{"formula": "Mo3Se2S4", "case": "free-standing 2D crystal", "xc": "PET-OMat-S (machine-learned potential)", "remark": "doubtful: the cell and its end members may not have kept one structure", "mixing energy relative to isostructural MoSe2 and MoS2 sheets [meV/atom]": -3.040}
{"formula": "VCl3", "sg": "No. 148", "case": "free-standing 2D crystal, 2 layers", "xc": "r2SCAN meta-GGA", "electron affinity [eV]": 5.99}
{"formula": "calcite CaCO3", "xc": "r2SCAN meta-GGA", "direction-averaged optical dielectric constant": 2.625, "zero-frequency electronic refractive index (directional average)": 1.620, "birefringence n∥ − n⊥ relative to the optic axis": -0.171, "measured": "electronic permittivity = 2.63 (in the basal plane, infrared reflectance), refractive index = 1.59 (293 K, average value), size of the birefringence = 0.172 (calcite, optically negative)"}
{"formula": "LiBaBi", "sg": "No. 189", "xc": "PET-OMat-S+D3(BJ) (machine-learned potential)", "formation energy per atom [eV atom⁻¹]": -0.79}
{"formula": "hexagonal ReB2", "case": "(10-10) surface, 10.1 Å film", "xc": "r2SCAN+D3(BJ)-ATM", "DOS near EF (about ±0.2 eV) [states/eV per atom]": 0.258}
{"formula": "Pb6Te2SSe3", "sg": "No. 8", "xc": "DFT (PBE)", "formation energy per atom [eV atom⁻¹]": -0.45}
{"formula": "Ge2Bi2SeTe4", "sg": "No. 8", "xc": "DFT (PBEsol)", "formation energy per atom [eV atom⁻¹]": -0.11}
{"formula": "Si4CGe3", "sg": "No. 8", "case": "(010) surface, 7.3 Å film", "xc": "DFT-LDA", "DOS near EF (about ±0.2 eV) [states/eV per atom]": 0.204}